First-principles data

| crystal | space group | system | observed | theory | remark | result |
|---|---|---|---|---|---|---|
| L12 Ni3Au | - | - | - | r2SCAN | - | density 12.59 g/cm³; mean distance to the nearest neighbour 2.591 Å; lattice constant a 3.664 Å; mean distance from the Ni site to its 12 nearest neighbours 2.591 Å |
| Mg2SiO4 | Cmc21, No. 36 | at 15 GPa | Mg2SiO4 (forsterite) at ambient pressure: refractive index = 1.67 (at 589 nm, single value for birefringent crystal) | r2SCAN | - | lowest optical phonon at the zone centre (negative if imaginary) 115.7 cm⁻¹; mean electronic relative permittivity 3.041; long-wavelength refractive index (mean over directions) 1.744 |
| AlLaZnIn2 | I-4m2 | - | - | PBEsol | - | lowest optical phonon at the zone centre (negative if imaginary) -44.94 cm⁻¹ |
| HgInAlTe4 | I-4 | - | - | optB88-vdW | - | bulk modulus 38 GPa |
| Pt3RhMo4 | Amm2, No. 38 | - | - | PBEsol | - | volume 14.7 Å³/atom |
| Ba2GeSe4 | P21/m, No. 11 | - | - | r2SCANh | - | calculated band gap 2.46 eV |
| Al3TaTi2 | Cmmm, No. 65 | - | - | r2SCAN | - | volume 16.2 Å³/atom |
| PdCsRbC2 | P3m1, No. 156 | - | - | LDA | - | calculated band gap 1.63 eV |
| CoTi4P | I422, No. 97 | - | - | HISS | - | calculated band gap 0.00 eV |
| NbTi3Hf2N6 | P-6m2, No. 187 | - | - | HSE06 | - | density of states within about 0.4 eV of the Fermi level 0.251 states/eV per atom |
| CuPtMg2 | Fm-3m, No. 225 | - | - | PET-MAD-S 1.6 (machine-learned potential) | - | elastic constant C44 69.76 GPa; Poisson's ratio (Hill average) 0.368 |
| AlZrSc | I4mm, No. 107 | - | - | PBEsol | - | energy of formation -0.31 eV/atom |
| Zn2MgBa | Amm2, No. 38 | - | - | HSE06 | without LO-TO splitting | top optical phonon 190 cm-1 |
| stannite HgCu2GeS4 | I-42m, No. 121 | -1% biaxial strain in the (110) plane | unstrained HgCu2GeS4 (I-42m): volume = 19.84 Å³/atom (diffraction) | HSE06 | - | volume 19.9 Å³/atom |
| Sn3Ge2Si3 | P3m1 | - | - | HSE06 | - | energy of formation 0.19 eV/atom |
| CuIr2La2 | Immm, No. 71 | - | - | vdW-DF-cx | - | density of states within about 0.2 eV of the Fermi level 0.631 states/eV per atom |
| Mg2KBO3Br2 | R32, No. 155 | - | - | PBEsol+U | - | hole mass (harmonic mean over directions) 2.176 m_e |
| Sb2Se2Te | R3m, No. 160 | +2.4% uniaxial strain along [1-100] | unstrained Sb2Se2Te (R3m): volume = 28.79 Å³/atom (diffraction) | LDA | - | volume 27.4 Å³/atom |
| ZrS2 | R-3m, No. 166 | on the lattice of ZrSe2 | - | rVV10 | - | lowest optical phonon at the zone centre (negative if imaginary) 120.7 cm⁻¹ |
| Cd3Sn2ZnO6 | C2 | - | - | MACE-MPA-0 (machine-learned potential) | - | energy of formation -1.17 eV/atom |
| MgCN2 | R-3m, No. 166 | +2.25% shear strain between [11-20] and [1-100] | - | r2SCAN | - | static permittivity 8.1 |
| Al2PSb | Pmc21 | +2.4% uniaxial strain along [001] | - | r2SCAN+D3(BJ)-ATM | without LO-TO splitting | top optical phonon 411 cm-1 |
| TeAsI | P63mc | - | - | DD-r2SCANH | - | calculated smallest direct gap 1.572 eV |
| BiSrBaAsO6 | R3, No. 146 | - | - | r2SCAN | - | hole mass (harmonic mean over directions) 0.857 m_e |
| PdNb5 | Cmmm, No. 65 | +1% biaxial strain in the (010) plane | - | PET-OMat-S (machine-learned potential) | - | energy relative to the unstrained cell 2.148 meV/atom; mean in-plane stress, positive in tension 1.937 GPa |
| CuInYMg | F-43m, No. 216 | - | - | PBEsol | - | energy of formation -0.29 eV/atom |
| LiBSiS4 | I-4, No. 82 | - | - | HLE16 | - | mean electron mass 0.84 m_e |
| BaCaAg2As2 | P-3m1 | +1% biaxial strain in the (11-20) plane | - | PBEsol | without LO-TO splitting | top optical phonon 194 cm-1 |
| AlRu3Nb2 | Cmmm, No. 65 | - | - | OFR2 | - | calculated band gap 0.00 eV |
| SrPtSi3 | I4mm | - | - | RPA@r2SCAN | doubtful: it includes the strain energy of another functional's geometry | energy of formation -0.61 eV/atom |
| Ag2CuZn | P4mm | - | - | r2SCAN+rVV10 | without LO-TO splitting | top optical phonon 201 cm-1 |
| ordered SrZn0.5Cd1.5AlSi | C2, No. 5 | - | - | PBEsol | - | lowest optical phonon at the zone centre (negative if imaginary) 71.73 cm⁻¹ |